Simulation summary

AlN (space group Fm-3m), -3% biaxial strain in the (110) plane
functional: HSE06 hybrid DFT
computed minimum direct energy gap: 7.620 eV
observed: AlN (F-43m): smallest direct gap = 5.93 eV (film, spectroscopic ellipsometry)

ZrS3 (space group P21/m)
functional: DFT-LDA
average volume per atom: 19.6 Å3/atom

Ba₂CuTe₃ (barium copper telluride) (space group P6̄, hexagonal)
functional: GGA-PBEsol
remark: doubtful: it includes the strain energy of another functional's geometry
ΔEf: -0.73 eV atom⁻¹

TiMo2Ni9 (space group R3m), -1% uniaxial strain along [0001]
functional: GGA-PBEsol
cell parameter a: 5.029 Å
c-axis lattice parameter: 18.68 Å
ρ_calc: 9.349 g cm⁻³
average distance from each atom to its closest neighbor: 2.488 Å
shortest center-to-vertex distance in the Ni coordination polyhedron: 2.456 Å
largest Ni–ligand distance in the first coordination shell: 2.612 Å

Mn₂NiGaN (manganese nickel gallium nitride) (space group P4/mmm, tetragonal)
functional: GGA-PBEsol
mean density of states in a window of roughly ±0.2 eV centred on EF: 0.560 states/eV per atom
near-EF spin polarization: 1.36 %
largest local spin magnetic moment μ_spin: 1.612 μ_B
GH: 93.67 GPa
Young's modulus (Voigt–Reuss–Hill average): 246.1 GPa
C11: 412.1 GPa

Sb₂AsClI₂ (space group Pmc2₁, orthorhombic)
functional: DFT-LDA
average electron effective mass: 0.42 m_e

Zn₂PbSb (zinc lead antimonide) (space group Pm, monoclinic)
functional: MACE-MPA-0 (machine-learned potential)
remark: doubtful
minimum optical phonon frequency ω_min at the Γ point (imaginary modes negative): 14.03 cm⁻¹

ordered BeSe₀.₇₅S₀.₂₅ (space group P4̄3m, cubic)
functional: GGA-PBE
ε(0): 7.7